| Crystal | Space group | Functional | Result | experimental value |
|---|---|---|---|---|
| Mg3CoO4 | Pm-3m | PBE+U | largest local moment 2.51 μ_B; saturation magnetisation μ_0M_s 0.00 T; FM stabilisation energy against the most favourable competing order -107 meV per magnetic atom | - |
| platinum manganese | P4/mmm | r2SCAN meta-GGA | largest local moment 4.04 μ_B; saturation magnetisation μ_0M_s 0.00 T; spin polarization ratio at the Fermi energy (absolute value) 0.0 %; FM stabilisation energy against the most favourable competing order -185 meV per magnetic atom | ordered moment = 4.3 μB (for Mn, at room temperature) |
| vanadium monoxide | Cmcm | r2SCAN+U+rVV10 | largest local moment 2.10 μ_B; saturation magnetisation μ_0M_s 0.00 T; FM stabilisation energy against the most favourable competing order -528 meV per magnetic atom | - |
| Pd2MnSn | Fm-3m | r2SCAN+rVV10 | largest local moment 4.18 μ_B; saturation magnetisation μ_0M_s 0.79 T; spin polarization ratio at the Fermi energy (absolute value) 10 %; FM stabilisation energy against the most favourable competing order 31 meV per magnetic atom | ordered moment = 4.23 μB (for Mn, magnetic and neutron diffraction study), saturation moment per atom = 1.05 μB (ground state) |
| LiEu2In | Fm-3m | r2SCAN meta-GGA | largest local moment 6.97 μ_B; saturation magnetisation μ_0M_s 0.00 T; spin polarization ratio at the Fermi energy (absolute value) 0.0 %; FM stabilisation energy against the most favourable competing order -36.4 meV per magnetic atom | - |
| Ti2TaCo6Ge3 | P-3m1 | r2SCAN meta-GGA | largest local moment 1.29 μ_B; saturation magnetisation μ_0M_s 0.54 T; spin polarization ratio at the Fermi energy (absolute value) 100 %; FM stabilisation energy against the most favourable competing order 122 meV per magnetic atom | - |
| CoTaTe2 | P21/c | r2SCAN+rVV10 | largest local moment 1.05 μ_B; saturation magnetisation μ_0M_s 0.00 T; spin polarization ratio at the Fermi energy (absolute value) 0.0 %; FM stabilisation energy against the most favourable competing order -20 meV per magnetic atom | - |
| Li4ScOsO6 | C2/m | r2SCAN meta-GGA | largest local moment 1.35 μ_B; saturation magnetisation μ_0M_s 0.00 T; FM stabilisation energy against the most favourable competing order -31.1 meV per magnetic atom | - |
| silver chromium diselenide | R3m | r2SCAN meta-GGA | largest local moment 2.93 μ_B; saturation magnetisation μ_0M_s 0.00 T; FM stabilisation energy against the most favourable competing order -2 meV per magnetic atom | ordered moment = 2.7 μB (for Cr, neutron diffraction), saturation moment per atom = 0.7 μB (hexagonal delafossite-type, polar R3m, single crystal, in a saturating field, pulsed-field magnetization) |
| KLaTc2O6 | Fm-3m | r2SCAN meta-GGA | largest local moment 1.42 μ_B; saturation magnetisation μ_0M_s 0.00 T; FM stabilisation energy against the most favourable competing order -433.3 meV per magnetic atom | - |
| NaFe2As2 | I4/mmm | DFT (PBE) | largest local moment 1.71 μ_B; saturation magnetisation μ_0M_s 0.00 T; spin polarization ratio at the Fermi energy (absolute value) 0.0 %; FM stabilisation energy against the most favourable competing order -36 meV per magnetic atom | - |
| TaMn4Co10Ge5 | I4/m | r2SCAN meta-GGA | largest local moment 3.32 μ_B; saturation magnetisation μ_0M_s 1.13 T; spin polarization ratio at the Fermi energy (absolute value) 100 %; FM stabilisation energy against the most favourable competing order 126 meV per magnetic atom | - |
| BaYFe4O8 | P1 | r2SCAN+U | largest local moment 3.69 μ_B; saturation magnetisation μ_0M_s 0.06 T; FM stabilisation energy against the most favourable competing order -207 meV per magnetic atom | - |
| Ba2TiReO6 | Fm-3m | r2SCAN meta-GGA | largest local moment 1.18 μ_B; saturation magnetisation μ_0M_s 0.00 T; FM stabilisation energy against the most favourable competing order -184.1 meV per magnetic atom | - |
| Na(BH4)2 | P-3m1 | r2SCAN meta-GGA | largest local moment 0.16 μ_B; saturation magnetisation μ_0M_s 0.12 T; spin polarization ratio at the Fermi energy (absolute value) 100 %; FM stabilisation energy against the most favourable competing order 6.9 meV per magnetic atom | - |
| UTaO5 | Pma2 | r2SCAN+rVV10 | largest local moment 0.86 μ_B; saturation magnetisation μ_0M_s 0.00 T; FM stabilisation energy against the most favourable competing order -10 meV per magnetic atom | - |